Calculated properties

CeAgNSe (space group P4/nmm)
functional: DFT (r2SCAN)
number of 4d electrons per silver atom in filled states: 9.8
band center ε_4d − E_VBM of occupied Ag states: -4.14 eV
number of 5d electrons per cerium atom in filled states: 1.8
band center ε_5d − E_VBM of occupied Ce states: -2.95 eV
number of 4f electrons per cerium atom in filled states: 1.0
band center ε_4f − E_VBM of occupied Ce states: -1.45 eV

Mg2InGa2 (space group P4/mbm)
functional: DFT (r2SCAN)
N_5s(E_F) of In in states/(eV·In atom): 0.12
N_5p(E_F) of In in states/(eV·In atom): 0.35
N_4s(E_F) of Ga in states/(eV·Ga atom): 0.097
N_4p(E_F) of Ga in states/(eV·Ga atom): 0.40

Bi2CuPtO6 (space group P2_1/c)
functional: DFT (r2SCAN)
effective mass of electrons: 3.00 m_0

strontium metaniobate (space group P6_3/mcm)
functional: DFT (r2SCAN)
volume per atom: 14.5 Å³ per atom
experimental value: SrNb2O6 (P21/c): volume 13.18 Å³/atom (diffraction)

BaSr2Pd2 (space group Cmc2_1)
functional: r2SCAN+rVV10
stiffness coefficient c11: 42.5 GPa
stiffness coefficient c12: 18.2 GPa
stiffness coefficient c13: 23.5 GPa
stiffness coefficient c22: 43.8 GPa
stiffness coefficient c23: 12.8 GPa
stiffness coefficient c33: 43.1 GPa

Tl3Pb2BiSe6 (space group C2/m)
functional: r2SCAN+rVV10
number of 6s electrons per thallium atom in filled states: 1.7
occupied Tl 6s band center relative to the Fermi level: -4.73 eV
number of 6p electrons per thallium atom in filled states: 1.2
number of 6s electrons per lead atom in filled states: 1.9
occupied Pb 6s band center relative to the Fermi level: -7.32 eV
number of 6p electrons per lead atom in filled states: 1.7

Ba4AgAuO (space group Cmcm)
functional: DFT (r2SCAN)
E_form: -1.05 eV per atom

C4H10Cl2FeN2 (space group C2/c)
functional: hybrid DFT (HSE06)
calculated bandgap: 3.75 eV

lithium orthoantimonate (space group P2/c)
functional: DFT (r2SCAN)
volume per atom: 9.4 Å³ per atom
experimental value: volume 9.49 Å³/atom (293 K, diffraction)

Rb3K2IrO6 (space group C2/m)
functional: DFT (r2SCAN)
E_form: -1.31 eV per atom

Cs4InSbBr12 (space group P4/mmm)
functional: hybrid DFT (HSE06)
calculated band gap including spin-orbit coupling: 0.93 eV

BaPtPbH2 (space group P6_3/mmc)
functional: DFT (r2SCAN)
volume per atom: 19.4 Å³ per atom

La3Rh2Cu2Si4 (space group Immm)
functional: DFT (r2SCAN)
real permittivity ε′ at 633 nm: -2.4
imaginary part of the dielectric constant at a wavelength of 633 nm: 14

Ca2IrGe3 (space group Fmmm)
functional: DFT (r2SCAN)
hyperbolic spectral bandwidth Δ(ħω): 0.00 eV
mean interband ε″ (800–2500 nm): 26

Li4BaCu3F12 (space group Im-3)
functional: r2SCAN shifted to the HSE06 gap
energy at which direct absorption first reaches 10 per micrometre: 7.84 eV
optical absorption coefficient for vertical transitions at a wavelength of 589 nm: 0.00 per μm
limiting efficiency of a 0.5-micrometre-thick solar cell based on the direct absorption spectrum: 0.0 %

NbRu6Al5 (space group Immm)
functional: DFT (r2SCAN)
mean interband ε″ (800–2500 nm): 31